formula  space group  case  method  remark  result  lab value
As  Cmce  -  PBE+D3(BJ)  -  a 3.751 Å; b-axis length 10.82 Å; c 4.278 Å; crystallographic density Dx 5.734 g/cc; average nearest-neighbor distance 2.488 Å; shortest bond length from As to its first coordination sphere 2.488 Å  a = 3.64, b = 11.09, c = 4.46 Å (orthorhombic black-phosphorus type, X-ray diffraction, on the paper's own axes), density 5.577 g/cm³ (arsenolamprite, calculated from X-ray cell)
PbHgSeTe  P4/mmm  -  PBEsol  -  a 4.378 Å; c 5.902 Å; crystallographic density Dx 9.016 g/cc; average nearest-neighbor distance 2.951 Å; shortest bond length from Hg to its first coordination sphere 2.951 Å; longest Hg–X distance (X = first-shell neighbor) 3.096 Å  -
rock-salt NbC  Fm-3m  -1.5% biaxial strain in the (111) plane  PBEsol  -  a 4.421 Å; crystallographic density Dx 8.066 g/cc; average nearest-neighbor distance 2.211 Å; shortest bond length from C to its first coordination sphere 2.211 Å; longest C–X distance (X = first-shell neighbor) 2.211 Å; ε⊥ (normal to the (111) plane) 1.170 %  unstrained NbC (B1 (NaCl), Fm-3m): a = 4.469 Å (MC_x); unstrained NbC (Fm-3m): density 7.6 g/cm³ (given as specific gravity)
ZnRu2Sr6O12  C2/m, No. 12  biaxial ε∥ = -2.4%, (001) plane  PBEsol  -  a 16.04 Å; b-axis length 5.343 Å; c 6.974 Å; crystallographic density Dx 5.930 g/cc; average nearest-neighbor distance 2.100 Å; shortest bond length from Sr to its first coordination sphere 2.377 Å  -
Cr4Mo4CN7  P3m1, No. 156  biaxial ε∥ = -1%, (0001) plane  PBE  doubtful  a 2.756 Å; c 21.90 Å; crystallographic density Dx 8.089 g/cc; average nearest-neighbor distance 2.070 Å; shortest bond length from Cr to its first coordination sphere 2.023 Å; longest Cr–X distance (X = first-shell neighbor) 2.061 Å  -
MgMnTe2  P-4m2  -  PBEsol  not the ground state  a 4.495 Å; c 6.301 Å; crystallographic density Dx 4.362 g/cc; average nearest-neighbor distance 2.724 Å  -
SnGaCo2Nd  P4/nmm, No. 129  -  PBE  -  a 4.326 Å; c 9.818 Å  -
α-bismuth trifluoride  -  -  PBE  -  a 5.781 Å; crystallographic density Dx 9.142 g/cc; average nearest-neighbor distance 2.503 Å  a = 5.865 Å (D0_3 (BiF3 type)), density 8.3 g/cm³ (cubic, 298 K)
bismuth vanadate  P-4m2, No. 115  under 5 GPa  PBE  -  a 3.439 Å; c 5.975 Å; crystallographic density Dx 7.610 g/cc; average nearest-neighbor distance 2.040 Å; shortest bond length from Bi to its first coordination sphere 2.204 Å; longest Bi–X distance (X = first-shell neighbor) 2.204 Å  BiVO4 (pucherite, Pbcn) at ambient pressure: density 6.57 g/cm³ (calculated from X-ray cell)
Ge2VBiS5  P3m1  at 3 GPa  rVV10  -  a 3.791 Å; c 14.91 Å; crystallographic density Dx 5.059 g/cc; average nearest-neighbor distance 2.604 Å; shortest bond length from Ge to its first coordination sphere 2.651 Å; longest Ge–X distance (X = first-shell neighbor) 2.746 Å  -
Re2YSiC  Cmcm, No. 63  biaxial ε∥ = -2%, (001) plane  PBE  -  a 3.873 Å; b-axis length 10.71 Å; c 7.419 Å; crystallographic density Dx 10.82 g/cc; average nearest-neighbor distance 2.200 Å; shortest bond length from Si to its first coordination sphere 2.483 Å  -
ordered In0.25Ga0.75Te  P3m1, No. 156  biaxial ε∥ = -1%, (0001) plane  PBE+D3(BJ)  -  a 4.083 Å; c 17.00 Å; crystallographic density Dx 5.645 g/cc; average nearest-neighbor distance 2.620 Å; shortest bond length from Ga to its first coordination sphere 2.448 Å; longest Ga–X distance (X = first-shell neighbor) 2.686 Å  -
Pt2SnTe6  P-3m1, No. 164  -2.4% strain applied along the [0001] axis  PBE+D3(BJ)  -  a 4.115 Å; c 15.79 Å; crystallographic density Dx 9.145 g/cc; average nearest-neighbor distance 2.804 Å; shortest bond length from Te to its first coordination sphere 2.708 Å; longest Te–X distance (X = first-shell neighbor) 3.304 Å  -
RuCoNiSi6  P3m1  -  PBE  -  a 3.860 Å; c 9.602 Å; crystallographic density Dx 5.190 g/cc; average nearest-neighbor distance 2.338 Å; shortest bond length from Ru to its first coordination sphere 2.396 Å; longest Ru–X distance (X = first-shell neighbor) 2.514 Å  -
PtZrSe4  P2/m, No. 10  under 1.5 GPa  r²SCAN+D3(BJ)  -  a 5.907 Å; b-axis length 3.743 Å; c 6.097 Å; crystallographic density Dx 7.424 g/cc; average nearest-neighbor distance 2.567 Å; shortest bond length from Se to its first coordination sphere 2.535 Å  -
KCdI3  Pm-3m  at 4 GPa  r2SCAN  -  a 5.687 Å; crystallographic density Dx 4.806 g/cc; average nearest-neighbor distance 3.079 Å; shortest bond length from Cd to its first coordination sphere 2.843 Å; longest Cd–X distance (X = first-shell neighbor) 2.843 Å; volumetric strain -12.32 %  -
VMnAsSb  P3m1, No. 156  under 4 GPa  PBEsol  -  a 3.574 Å; c 5.930 Å; crystallographic density Dx 7.660 g/cc; average nearest-neighbor distance 2.486 Å; shortest bond length from Sb to its first coordination sphere 2.586 Å; longest Sb–X distance (X = first-shell neighbor) 2.662 Å  -
TaWS2Se2  P3m1  +1.2% biaxial strain in the (0001) plane  r²SCAN+D3(BJ)  -  a 3.350 Å; c 12.57 Å; crystallographic density Dx 7.975 g/cc; average nearest-neighbor distance 2.488 Å; shortest bond length from W to its first coordination sphere 2.437 Å; longest W–X distance (X = first-shell neighbor) 2.549 Å  -
Al3P2As  P3m1, No. 156  biaxial ε∥ = -2.4%, (0001) plane  PBEsol  -  a 3.823 Å; c 9.730 Å; crystallographic density Dx 2.937 g/cc; average nearest-neighbor distance 2.361 Å; shortest bond length from P to its first coordination sphere 2.352 Å; longest P–X distance (X = first-shell neighbor) 2.367 Å  -
arsenic triiodide  R-3, No. 148  under 1.5 GPa  r²SCAN+D3(BJ)  -  a 6.985 Å; c 19.59 Å; crystallographic density Dx 5.485 g/cc; average nearest-neighbor distance 2.772 Å; shortest bond length from As to its first coordination sphere 2.772 Å  AsI3 (D0_5, trigonal, R-3) at ambient pressure: a = 7.209, c = 21.449 Å; AsI3 (hexagonal, R-3) at ambient pressure: density 4.73 g/cm³ (298 K)
aluminum tantalate  P-4m2, No. 115  under 4.5 GPa  PBEsol  -  a 3.368 Å; c 5.052 Å; crystallographic density Dx 7.880 g/cc; average nearest-neighbor distance 1.904 Å; mean bond length between the Al site and its 4 nearest neighbours 1.902 Å  AlTaO4 (alumotantite, Pbcn) at ambient pressure: density 7.47 g/cm³
PbZrBa2O6  Fm-3m, No. 225  biaxial ε∥ = -1.5%, (111) plane  r2SCAN  -  a 8.438 Å; crystallographic density Dx 7.400 g/cc; average nearest-neighbor distance 2.257 Å; shortest bond length from Ba to its first coordination sphere 2.957 Å; longest Ba–X distance (X = first-shell neighbor) 3.016 Å; ε⊥ (normal to the (111) plane) 1.179 %  -
ScIn2AlO6  Cm  -  LDA  -  a 11.47 Å; b-axis length 3.107 Å; c 6.612 Å; crystallographic density Dx 5.789 g/cc; average nearest-neighbor distance 1.962 Å; interaxial angle β in the conventional cell 104.6 °  -
WSnS3Se  P3m1, No. 156  -  rev-vdW-DF2  -  a 3.502 Å; c 11.97 Å; crystallographic density Dx 6.241 g/cc; average nearest-neighbor distance 2.523 Å  -
ZnCd2MgO4  P3m1, No. 156  biaxial ε∥ = -4.5%, (0001) plane  PBEsol  -  a 3.243 Å; c 11.67 Å; crystallographic density Dx 5.912 g/cc; average nearest-neighbor distance 2.022 Å; shortest bond length from O to its first coordination sphere 1.922 Å; longest O–X distance (X = first-shell neighbor) 2.174 Å  -
Cr3Cu2SbO8  R-3m, No. 166  -  PBE+U  -  a 6.077 Å; c 15.15 Å  -
V3SrO6  R3m, No. 160  -  PBE+U  -  a 11.56 Å; c 2.866 Å  -
H2HgSnO4  Pmc2_1, No. 26  -  r2SCAN  -  a 3.272 Å; b-axis length 4.914 Å; c 11.03 Å; crystallographic density Dx 7.214 g/cc; average nearest-neighbor distance 1.439 Å; shortest bond length from Hg to its first coordination sphere 2.272 Å  -
DyY  P-6m2  +1.6% uniaxial strain along [0001]  LDA  -  a 3.466 Å; c 5.589 Å; crystallographic density Dx 7.179 g/cc; average nearest-neighbor distance 3.437 Å; shortest bond length from Dy to its first coordination sphere 3.437 Å; longest Dy–X distance (X = first-shell neighbor) 3.466 Å  -
Sn2Au3Co3  R3m, No. 160  under 4 GPa  LDA  -  a 4.071 Å; c 26.40 Å; crystallographic density Dx 13.22 g/cc; average nearest-neighbor distance 2.530 Å; shortest bond length from Sn to its first coordination sphere 2.526 Å; longest Sn–X distance (X = first-shell neighbor) 2.978 Å  -
Pb4Fe4Tb3  Immm, No. 71  -  PBE  -  a 4.730 Å; b-axis length 7.078 Å; c 14.62 Å  -
Ag  Fm-3m  at 4.5 GPa  PBEsol  -  a 4.005 Å; crystallographic density Dx 11.15 g/cc; average nearest-neighbor distance 2.832 Å; shortest bond length from Ag to its first coordination sphere 2.832 Å; longest Ag–X distance (X = first-shell neighbor) 2.832 Å; volumetric strain -3.381 %  Ag (Fm-3m) at ambient pressure: density 10.5 g/cm³ (pure); Ag (fcc, Fm-3m) at ambient pressure: a = 4.086 Å (298 K)